DFT results

Sn2InN (space group P63/mmc) by MACE-MPA-0 (machine-learned potential) (remark: without LO-TO splitting) → maximum zone-center phonon frequency (no LO-TO splitting) 161 cm^-1
wurtzite AsGa (space group #186) by PBE (remark: without LO-TO splitting) → maximum zone-center phonon frequency (no LO-TO splitting) 254 cm^-1 [measured: AsGa (P63mc): highest zone-centre phonon = 267 cm⁻¹ (nanostructure, Raman scattering at room temperature)]
tetragonal HfO6Sr2Zr (space group #87) by MACE-MPA-0 (machine-learned potential) (remark: without LO-TO splitting) → maximum zone-center phonon frequency (no LO-TO splitting) 775 cm^-1
TiN (space group Fm-3m), on the lattice of ZrN by PBEsol (remark: without LO-TO splitting) → maximum zone-center phonon frequency (no LO-TO splitting) 269 cm^-1
rhombohedral AuLaO2 (space group #166) by PBEsol (remark: without LO-TO splitting) → maximum zone-center phonon frequency (no LO-TO splitting) 636 cm^-1
rhombohedral PbSeTeZn (space group #160) by MACE-MPA-0 (machine-learned potential) (remark: without LO-TO splitting) → maximum zone-center phonon frequency (no LO-TO splitting) 180 cm^-1
γ-HZr (space group #131) by PBEsol (remark: without LO-TO splitting) → maximum zone-center phonon frequency (no LO-TO splitting) 1350 cm^-1
SrCa2F6 (space group P-3m1), -3.6% biaxial strain in the (0001) plane by PBEsol (remark: without LO-TO splitting) → maximum zone-center phonon frequency (no LO-TO splitting) 392 cm^-1